DFT results

[GGA-PBE] Ga2Al3 (space group C2/m) (remark: doubtful): electronic DOS in a window of about ±0.4 eV centered on the Fermi energy = 0.361 states/eV per atom
[GGA-PBEsol] IrRh5 (1 0 0) surface (space group C2/m, no. 12), 6.6 Å thick film (remark: doubtful: it includes the strain energy of another functional's geometry): E_surf = 2.43 J/m²
[PBE+D3] ordered Ga0.375Al0.625Sb0.875As0.125 (space group P1, no. 1): effective mass of electrons = 0.04 m₀
[GGA-PBE] ordered HfS0.5Se0.75Te0.75 (space group P3m1, no. 156), Zr substituting for Hf (Zr(Hf)) (site 3 of 4), substituted fraction x = 1/12 (remark: doubtful: it includes the strain energy of another functional's geometry): substitution energy E_sub = -0.07 eV
[GGA-PBEsol] vanadium monophosphide (VP), (10-10) film, ca. 8 Å thick, outermost phosphorus exchanged for arsenic: WF = 4.81 eV
[GGA-PBE] ScTaFe3Pt3 (space group P-4m2, no. 115), neutral missing Fe atom (V(Fe)) (next to 4 Fe, 4 Pt and 4 Ta), 32-atom simulation cell, -1% equibiaxial strain parallel to (001): average outward relaxation of the first-neighbor shell around the defect = -0.005 angstrom, maximum change in position of a host atom = 0.031 angstrom
[MACE-MPA-0 (machine-learned potential)] carborundum (SiC) (space group Cm, no. 8), Sb substituting for Si (Sb(Si)) (site 3 of 4), substituted fraction x = 1/16: substitution energy E_sub = 2.56 eV
[GGA-PBE] gallium mononitride (GaN), neutral missing Ga atom (V(Ga)), calculated in a cell of 36 atoms: cell spin magnetic moment = 2.956 μB, highest spin magnetic moment among all atomic sites = 0.244 μB
[GGA-PBEsol] Cd2SSe (space group P-4m2), neutral Se-on-Cd antisite, 32-atom cell, from the pure elements: E_f = 2.74 eV
[GGA-PBE] Li4Rh2HgSi (space group R3m, no. 160): electronic DOS in a window of about ±0.4 eV centered on the Fermi energy = 0.382 states/eV per atom
[r²SCAN] ZnN2H4Se (space group P2_1, no. 4), In substituting for Zn (In(Zn)), substituted fraction x = 1/4: substitution energy E_sub = 1.65 eV
[MACE-MPA-0 (machine-learned potential)] In2GaB3N6 (space group P-6, no. 174) (remark: doubtful: it includes the strain energy of another functional's geometry): InB2N3–InGa2N3 mixing energy (P63/mcm endmembers as reference) = 97.15 meV atom⁻¹
[PW91] WRuO4 (space group Cmmm): minimum optical phonon frequency ω_min at the Γ point (imaginary modes negative) = 120.5 cm-1
[revPBE] rock-salt TiN (space group Fm-3m), (110) surface, 10.4 Å film: theoretical energy gap = 0.00 eV [experiment: bulk TiN (rock-salt (B1), Fm-3m): band gap 0 eV (a metal, no gap)]
[revPBE] Sb4S3Te3 (space group C2/m), (010) surface, 8.1 Å film: conduction band minimum below the vacuum level = 3.72 eV
[GGA-PBEsol] CdSnPAs (space group R3m, no. 160), neutral missing Cd atom (V(Cd)), vs. pure elements, 28 atoms/cell: E_f = 1.17 eV
[GGA-PBEsol] rutile germanium(IV) oxide (space group P4_2/mnm, no. 136), Ag substituting for Ge (Ag(Ge)), substituted fraction x = 1/8 (remark: doubtful): theoretical largest energy gap near the Fermi level = 0.426 eV [experiment: undoped GeO2 (rutile, P42/mnm): band gap 4.68 eV (10 K, optical absorption)]
[AM05] ordered Ge2.5Sn0.5N4 (space group Pm, no. 6), neutral missing Ge atom (V(Ge)) (site 1 of 5), calculated in a cell of 28 atoms: cell spin magnetic moment = 4 μB, highest spin magnetic moment among all atomic sites = 0.955 μB
[HSEsol] SnSSe (space group P3m1, no. 156), Bi substituting for Se (Bi(Se)), (0001)-oriented, in-plane biaxial strain of -1.2%, 1 of 9 sites doped (remark: doubtful): cell spin magnetic moment = 1 μB
[GGA-PBE] Cs2PbSnICl5 (space group Pmmm, no. 47): V/N = 39.5 A^3/atom
[r²SCAN] chalcopyrite CdGeAs2 (space group I-42d): V/N = 25.3 A^3/atom
[GGA-PBEsol] In2Bi (space group P63/mmc), neutral In vacancy (11-fold site), 36-atom cell: electronic DOS in a window of about ±0.4 eV centered on the Fermi energy = 0.451 states/eV per atom
[GGA-PBEsol] cadmium(II) selenide (CdSe) (space group P6_3/mmc, no. 194), (11-20) facet, 10.2 Å thick film: conduction band minimum below the vacuum level = 4.97 eV [experiment: CdSe (wurtzite, P63mc): electron affinity 4.95 eV (300 K)]
[GGA-PBEsol] NbSSe, Te substituting for Se (Te(Se)) in a sheet, substituted fraction x = 1/12 (remark: doubtful: the average over energy may be far from the value at the Fermi level itself, and can even change the other way): electronic DOS in a window of about ±0.4 eV centered on the Fermi energy = 0.676 states/eV per atom
[r²SCAN] TiNbC2 (space group R-3m, no. 166), B substituting for C (B(C)), 12.5% B-doped: electronic DOS in a window of about ±0.4 eV centered on the Fermi energy = 0.289 states/eV per atom
[r2SCAN+D3(BJ)] cadmium dichloride (CdCl2) (space group R-3m, no. 166), sheet, 3L: cleaving energy = 0.20 J/m²
[GGA-PBEsol] ordered Ta0.5Nb0.5C (space group P4/mmm, no. 123), neutral missing Nb atom (V(Nb)), calculated in a cell of 32 atoms: average outward relaxation of the first-neighbor shell around the defect = 0.006 angstrom, maximum change in position of a host atom = 0.067 angstrom
[B3LYP] Ge3Si3N8 (space group Imm2), neutral Si vacancy (6-fold site), 28-atom cell (remark: doubtful: the cell, or its vacuum, may be too small for this result): theoretical largest energy gap near the Fermi level = 3.578 eV, theoretical E_LUMO − E_HOMO = 3.578 eV
[mBJ] ordered Zn0.5Cd0.5Ge0.5Si0.5O3 (space group Pc, no. 7): theoretical energy gap = 3.96 eV
[PBE+D3(BJ)] Bi5SbTe5Se (space group P3m1, no. 156): calculated density = 8.039 g/cm3, mean nearest-neighbour distance = 3.067 angstrom, unit cell dimension a = 4.369 angstrom, c = 23.53 angstrom, avg. distance from Bi to its 3 NNs = 3.062 angstrom, avg. distance from Sb to its 3 NNs = 3.026 angstrom
[PET-OMAD-S+D3(BJ) (machine-learned potential)] HfSnS2Se2 (space group P2/m, no. 10): V/N = 22.2 A^3/atom
[GGA-PBEsol] Co5Pt4Pd (space group P4/mmm, no. 123), Au substituting for Pt (Au(Pt)) (site 1 of 2), 25% Au-doped: electronic DOS in a window of about ±0.4 eV centered on the Fermi energy = 1.230 states/eV per atom, near-EF spin polarization = -63.76 %, cell spin magnetic moment = 10.47 μB, highest spin magnetic moment among all atomic sites = 1.828 μB